{"compound": "Co2HfGe2", "space_group": "I4/mmm", "method": "MACE-MPA-0 (machine-learned potential)", "average volume per atom [Å^3/atom]": 14.6}
{"compound": "Au3CuIn", "space_group": "P3m1", "method": "PET-OMat-S (machine-learned potential)", "average volume per atom [Å^3/atom]": 19.9}
{"compound": "ZnCdGa2O5", "space_group": "R3m", "system": "2 + 2 superlattice", "method": "MACE-MPA-0 (machine-learned potential)", "average volume per atom [Å^3/atom]": 12.2}
{"compound": "Au2NiRhO4", "space_group": "R-3m", "system": "2 + 2 superlattice", "method": "PBEsol", "average volume per atom [Å^3/atom]": 11.8}
{"compound": "MnPtSe4", "space_group": "C2/m", "method": "LDA", "average volume per atom [Å^3/atom]": 18.8}
{"compound": "Al3Ga3N3P2As", "space_group": "P1", "system": "2 + 2 superlattice", "method": "SevenNet-0 (machine-learned potential)", "average volume per atom [Å^3/atom]": 16.0}
{"compound": "ZrSnS4", "space_group": "I-4", "method": "PET-OMat-S (machine-learned potential)", "average volume per atom [Å^3/atom]": 31.8}
{"compound": "MgAgHf2Zr2Pd2", "space_group": "P4mm", "system": "1 + 1 superlattice", "method": "r2SCAN", "average volume per atom [Å^3/atom]": 19.4}
{"compound": "IrRhGe2", "space_group": "P2_1/c", "system": "2 + 2 superlattice", "method": "HSE06", "average volume per atom [Å^3/atom]": 15.1}
{"compound": "VTe2", "space_group": "P-3m1", "lab value": "VTe2 (C2/m): volume = 24.47 Å³/atom (diffraction)", "method": "SCAN+rVV10", "average volume per atom [Å^3/atom]": 25.5}
{"compound": "MgMnW2O8", "space_group": "P-1", "system": "2 + 2 superlattice", "method": "PET-OMat-S (machine-learned potential)", "remark": "not the ground state", "average volume per atom [Å^3/atom]": 11.8}
{"compound": "hexagonal VB2", "lab value": "volume = 7.93 Å³/atom (295 K, diffraction)", "method": "r2SCAN", "average volume per atom [Å^3/atom]": 7.8}
{"compound": "AlS", "space_group": "I4/mmm", "method": "PET-OMAD-S (machine-learned potential)", "average volume per atom [Å^3/atom]": 17.0}
{"compound": "ordered Ta0.5Nb1.5CoNi", "space_group": "I4mm", "system": "1 + 1 superlattice", "method": "HSE06", "average volume per atom [Å^3/atom]": 14.1}
{"compound": "MgZnO2", "space_group": "P3m1", "system": "2 + 2 superlattice", "method": "PET-OMat-S+D3(BJ) (machine-learned potential)", "average volume per atom [Å^3/atom]": 12.0}
{"compound": "ordered SrAl0.5In0.5Bi2", "space_group": "Pmma", "system": "2 + 2 superlattice", "method": "PBEsol", "average volume per atom [Å^3/atom]": 29.2}
{"compound": "hexagonal Gd2O3", "space_group": "P-3m1", "lab value": "Gd2O3 (Ia-3): volume = 15.80 Å³/atom (293 K, diffraction)", "method": "PBEsol", "average volume per atom [Å^3/atom]": 13.9}
{"compound": "Cu2Ni2InSb", "space_group": "Imm2", "system": "1 + 1 superlattice", "method": "r2SCAN", "average volume per atom [Å^3/atom]": 14.5}
{"compound": "ordered MgPtAl0.5Ga0.5", "space_group": "P-6m2", "system": "1 + 1 superlattice", "method": "BEEF-vdW", "average volume per atom [Å^3/atom]": 16.7}
{"compound": "CaIrPtGe2", "space_group": "P4/nmm", "method": "r2SCAN", "average volume per atom [Å^3/atom]": 18.3}
{"compound": "FrCsPtH2", "space_group": "P4/mmm", "system": "2 + 2 superlattice", "method": "PBEsol", "average volume per atom [Å^3/atom]": 25.4}
{"compound": "NbMoAs2", "space_group": "C2", "system": "3 + 3 superlattice", "method": "PET-MAD-S 1.6 (machine-learned potential)", "average volume per atom [Å^3/atom]": 16.9}
{"compound": "V2Ru3Ge2", "space_group": "R3m", "method": "r2SCAN", "average volume per atom [Å^3/atom]": 14.5}
{"compound": "RbZnP", "space_group": "P6_3/mmc", "method": "HSEsol", "average volume per atom [Å^3/atom]": 25.6}